Simulation summary

[r²SCAN+rVV10] ordered Sc₂Se₂.₅S₀.₅(201) surface (C2/m): surface energy = 0.63 J/m2
[r2SCAN meta-GGA] GdZn₂(010) surface (Imma): surface energy = 1.18 J/m2
[RPA, on RPBE's structures] DyPd₅Ge(112) surface (P4/mmm), sites: 2: RPA adsorption energy of H = -0.85 eV, E_ads^RPA(CO) = -1.41 eV, RPA relative adsorption energy E_ad(H) − E_ad(CO) = 0.56 eV
[PBEsol against the same mixture relaxed again] Ru₁₅InB₂₄ (P3m1), compare: mixture: PBEsol energy relative to the mixture of competing phases = 107 meV/atom
[the study of a defect (r²SCAN, against HSE06's band edges)] PbCu₂O₂ (C2/c), Bi on the Pb site (BiPb): ΔE_f of the defect at midgap under optimal growth conditions for its formation = 0.32 eV
[r2SCAN meta-GGA] Bi2GeO5 (Cmc21): separation between the STH level and the top of the valence band = 1.16 eV, hole self-trapping energy = 0.38 eV
[r2SCAN meta-GGA] LaRuIn₂ (Cmcm): bulk modulus B_0 = 76 GPa
[r2SCAN meta-GGA] Co₃Al₃Si (R3̄m): G = 101 GPa, Young's modulus E = 253 GPa
[r2SCAN meta-GGA] Ta11OsSi24 (C2): G = 154 GPa, Young's modulus E = 367 GPa
[r2SCAN meta-GGA] TbFeSi (P4/nmm) (remark: 4f moments left out): site magnetic moment (max.) = 2.36 μ_B, magnetisation μ_0M = 0.00 T, abs(P(E_F)) = 0.00 %, FM stabilisation energy against the most favourable competing order = -35 meV per magnetic atom [observed: saturation moment per atom 1.37 μB (PbFCl type)]
[r²SCAN+rVV10] Y₆Cu₂Ag(101) surface (Immm): work function = 3.46 eV
[r2SCAN meta-GGA] Pt₃Ge (C2/m): formation enthalpy = -0.32 eV per atom
[r2SCAN meta-GGA] Sc5Pd2Bi (I4/mcm): ρ = 6.23 g/cm3, ΔE vs. competing phases = 35 meV/atom, cohesive energy (E_coh) = 4.52 eV per atom, density of states at the Fermi level = 0.64 per eV per atom
[HSE06 hybrid DFT] KPrMo₂O₈ (I4̄) (remark: 4f levels left out): computed smallest valence-to-conduction band separation at the same k-point = 4.93 eV, computed E_g^SOC = 4.84 eV
[rev-vdW-DF2] Y₃C (C2/m): atomic volume = 24.9 Å^3/atom
[r²SCANh] Sr₂VN₃ (C2/c): total magnetic moment per atom = 0.00 μB/atom
[the study of adsorption in HSE06+D4 (starting from r²SCAN's structures)] CaAl₂O₄ (monocalcium aluminate) (P2₁/m), (010) slab, slab: large (remark: at this coverage): H* adsorption energy ΔE_ads (hybrid DFT, HSE06+D4) = 1.68 eV
[HSE06, as a correction to r²SCAN+rVV10] beta-NaFeO2-type lithium indium diselenide(010) surface, atoms: as cut: HSE06 depth of the valence band maximum below the vacuum level = 5.90 eV, EA (HSE06) = 3.24 eV
[derived from a search for surface states (r²SCAN+rVV10)] Ag₂Ga₂Te₃S (C2) (remark: may differ on a face or cut of like energy): bulk bandgap retention at the surface with a semilocal functional = 100 %
[r²SCAN+rVV10] ZrGeTe₃ (C2/m): ρ = 5.85 g/cm3, ΔE vs. competing phases = 103 meV/atom, cohesive energy (E_coh) = 4.09 eV per atom, density of states at the Fermi level = 0.15 per eV per atom
[HSE06+D3] ZnPSeS2 (C2/m): computed smallest valence-to-conduction band separation at the same k-point = 3.05 eV, computed E_g^SOC = 2.90 eV, ρ = 3.97 g/cm3, ΔE vs. competing phases = 7 meV/atom
[the study of doping limits (r²SCAN+rVV10, against HSE06's band edges)] Cd₂Ga₂Se₅ (P2₁): n-type doping limit below the conduction band minimum = 0.25 eV, p-type doping limit above the VBM = 0.54 eV
[PBEsol ΔSCF, scaled to measurement] NaGdO₂ (R3̄m): estimated lowest 4f→5d absorption energy of Ce³⁺ = 2.80 eV
[HSE06+D3] CuPtSbS2 (P3m1): formation enthalpy = -0.37 eV per atom